tetragonal Ta-Nb-Mo compound Ta4NbMo5 (P4/mmm), strained +0.75% in shear between [100] and [001]
functional: MVS
theoretical band-gap energy: 0.00 eV

trigonal scandium sulfide (Sc6S) (P-31m)
functional: PBEsol
formation enthalpy: -0.50 eV atom⁻¹

InAlSe3 (Cmc21)
functional: LDA
remark: doubtful: it includes the strain energy of another functional's geometry
formation enthalpy: -0.65 eV atom⁻¹

MgHfN2 (P3m1)
functional: r²SCAN+D3(BJ)-ATM
mean atomic volume: 12.3 Å3/atom

monoclinic Ba2P2O7 (C2/m)
functional: HSE06
theoretical band-gap energy: 6.50 eV

orthorhombic Ti-Co-Cu-Al compound Ti3Co2Cu2Al (Pmm2)
functional: PET-OMat-S (machine-learned potential)
lowest optical-branch frequency at the BZ center (negative for an imaginary mode): 28.37 cm⁻¹

orthorhombic copper manganese tin sulfide (Cu2MnSnS4) (Aem2)
functional: BEEF-vdW
DOS near E_F (about ±0.4 eV): 0.282 states/eV per atom
spin polarisation in the vicinity of the Fermi level: 8.28 %
maximum site-projected spin moment: 4.112 μ_B
experiment: Cu2MnSnS4 (I-42m): ordered moment 4.28 μB (single crystal, for Mn, 2 K, single-crystal neutron diffraction)

wurtzite CdSe (P63mc), +2.25% shear strain between [11-20] and [0001]
functional: HSE06
theoretical minimum vertical band gap: 1.503 eV
m_h* (harmonic average over directions): 0.301 m0
E_strained − E_unstrained: 0.641 meV/atom
τ: 0.315 GPa
experiment: unstrained CdSe (P63mc): band gap 1.74 eV (300 K), hole mass 0.6 m_e (density-of-states)